{"compound": "SrPd2Sn", "space_group": "#12", "method": "DFT (r2SCAN)", "calculated band gap Eg [eV]": 0.0}
{"compound": "MgZnTe2", "space_group": "#160", "method": "GLLB-SC", "calculated band gap Eg [eV]": 2.2}
{"compound": "MgAl2Te4", "space_group": "P4/nbm", "method": "HISS+SOC", "calculated band gap Eg [eV]": 0.8}
{"compound": "TlCuS", "space_group": "#129", "method": "r2SCAN+SOC", "calculated band gap Eg [eV]": 0.2}
{"compound": "rutile-type zirconium(IV) oxide", "space_group": "#136", "system": "at 2 GPa", "method": "hybrid DFT (HSE06)", "calculated band gap Eg [eV]": 5.2, "experiment": "ZrO2 (phase not stated): band gap = 5.8 eV (gate oxide)"}
{"compound": "SrCaZr2O6", "space_group": "Imm2", "system": "on the lattice of SrCaTi2O6", "method": "HSE03+SOC", "calculated band gap Eg [eV]": 5.4}
{"compound": "In2Ga2S3Se", "space_group": "Cm", "system": "+2% biaxial strain in the (100) plane", "method": "DFT (r2SCAN)", "calculated band gap Eg [eV]": 1.0}
{"compound": "In2SbAs", "space_group": "#115", "method": "PBE0", "remark": "doubtful: the run may have ended in a false, metastable or unconverged electronic or spin state", "calculated band gap Eg [eV]": 0.0, "experiment": "InAs0.50Sb0.50 (alloy, zinc blende, F-43m): band gap = 0.11 eV (film, 5 K, magneto-infrared transmission)"}
{"compound": "ScRhNiLi", "space_group": "F-43m", "method": "DFT (PBEsol)", "calculated band gap Eg [eV]": 0.0}
{"compound": "K2Li4LaAcAs4", "space_group": "#12", "system": "+1% biaxial strain in (001), no Poisson relaxation", "method": "hybrid DFT (HSE06)", "calculated band gap Eg [eV]": 1.5}
{"compound": "CaAgCuSi2", "space_group": "#119", "system": "at 3 GPa", "method": "HISS", "calculated band gap Eg [eV]": 0.0}
{"compound": "YScGa2", "space_group": "Amm2", "method": "hybrid DFT (HSE06)", "calculated band gap Eg [eV]": 0.0}
{"compound": "ScCu5", "space_group": "#191", "method": "hybrid DFT (HSE06)", "calculated band gap Eg [eV]": 0.0}
{"compound": "RhPdZn2", "space_group": "#123", "method": "hybrid DFT (HSE06)", "calculated band gap Eg [eV]": 0.0}
{"compound": "CsCl-type rhodium aluminide", "system": "-2% biaxial strain parallel to (110)", "method": "hybrid DFT (HSE06)", "calculated band gap Eg [eV]": 0.0}
{"compound": "Nb2CSi", "space_group": "#194", "method": "HSE12", "calculated band gap Eg [eV]": 0.0}
{"compound": "NbCu2", "space_group": "#71", "system": "cell parameters taken from NbPd2", "method": "DFT (LDA)", "calculated band gap Eg [eV]": 0.0}
{"compound": "MoCr5", "space_group": "C2/m", "method": "HSEsol", "calculated band gap Eg [eV]": 0.0}
{"compound": "As4Se5", "space_group": "#11", "method": "r2SCAN50", "calculated band gap Eg [eV]": 4.1}
{"compound": "Mg4SeO3", "space_group": "#221", "method": "hybrid DFT (HSE06)", "calculated band gap Eg [eV]": 4.7}
{"compound": "B2Al4P5As", "space_group": "#156", "system": "+1.5% biaxial strain in (0001), no Poisson relaxation", "method": "vdW-DF-cx", "calculated band gap Eg [eV]": 0.7}
{"compound": "Pb2TeSe6", "space_group": "#12", "method": "M06-SX", "calculated band gap Eg [eV]": 0.0}
{"compound": "BaZrSe3", "space_group": "Pm-3m", "method": "hybrid DFT (HSE06)", "calculated band gap Eg [eV]": 0.7}
{"compound": "VNb5N6", "space_group": "#155", "method": "hybrid DFT (HSE06)", "calculated band gap Eg [eV]": 0.0}
{"compound": "Nb3Au2", "space_group": "#139", "system": "+2.4% biaxial strain parallel to (001)", "method": "hybrid DFT (HSE06)", "calculated band gap Eg [eV]": 0.0}
{"compound": "In2S2Se", "space_group": "#109", "method": "DFT (PBEsol)", "calculated band gap Eg [eV]": 1.7}
{"compound": "Ca2ZnAl6", "space_group": "#12", "method": "HISS", "calculated band gap Eg [eV]": 0.0}
{"compound": "La2W4SiGe3C2", "space_group": "#107", "system": "-0.8% [110] uniaxial strain", "method": "DFT (LDA)", "calculated band gap Eg [eV]": 0.0}
{"compound": "Mg2CuGaSe4", "space_group": "#121", "system": "+1.6% [110] uniaxial strain", "method": "DFT (PBEsol)", "calculated band gap Eg [eV]": 0.9}
{"compound": "Na3LuBr6", "space_group": "R3", "method": "hybrid DFT (HSE06)", "calculated band gap Eg [eV]": 5.6}
{"compound": "BaGa2S2Se2", "space_group": "Cccm", "system": "on the lattice of BaAl2S2Se2", "method": "DFT (r2SCAN)", "calculated band gap Eg [eV]": 2.6}
{"compound": "glaserite-type K3NaMo2O8", "space_group": "#164", "method": "DFT (PBEsol)", "calculated band gap Eg [eV]": 4.6}